compound, symmetry, case, method, remark, result, expt.
Zr2Ir, "I4/mcm, #140", -, LDA, -, density of states within about 0.2 eV of the Fermi level 1.106 states/eV per atom, -
K2V4O9, "C2/m, #12", -, PBE+U, -, "computed gap between filled and empty bands at the mesh's k-points, which can be wider than the band gap (0 if under 0.1 eV) 0.93 eV", -
NaLiTa2O6, Pmm2, -, PBEsol, doubtful, hole mass (harmonic mean over directions) 1.702 m_e, -
TiZr2O6, "Immm, #71", under an applied pressure of 7.5 GPa, LDA, -, volume 9.8 Å³/atom, -
PdSe2, Pa-3, -, MACE-MPA-0 (machine-learned potential), -, bulk modulus 69 GPa, -
CoNi3Ge2Si2, Pm, -1.2% biaxial strain in the (001) plane, PBEsol, -, longest distance from Ge to its first shell of neighbours 2.722 Å; strain normal to the (001) plane 1.237 %, -
Ge5HfN8, "R-3m, #166", -, PBEsol, -, volume 10.6 Å³/atom, -
SiZr2TiO8, "P-4m2, #115", -, MACE-MPA-0 (machine-learned potential), -, volume 10.9 Å³/atom, -
4H-Si, P63/mmc, +2% biaxial strain in the (11-20) plane, GFN1-xTB (tight binding), -, volume 22.6 Å³/atom, "unstrained Si (Fd-3m): volume = 20.02 Å³/atom (298 K, diffraction)"
AgFe2Co3O8, "R3m, #160", -, PBE+U, -, net moment 0.00 μB/atom, -
Y3PbC, "Pm-3m, #221", in the unit cell of La3PbC, PET-MAD-S 1.6 (machine-learned potential), -, shear modulus (Hill average) 41.05 GPa; Young's modulus (Hill average) 91.61 GPa; elastic constant C11 87.74 GPa; elastic constant C12 15.73 GPa; elastic constant C44 44.82 GPa; Poisson's ratio (Hill average) 0.116, -
NbN, Fm-3m, -, RPBE, without LO-TO splitting, top optical phonon 359 cm-1, -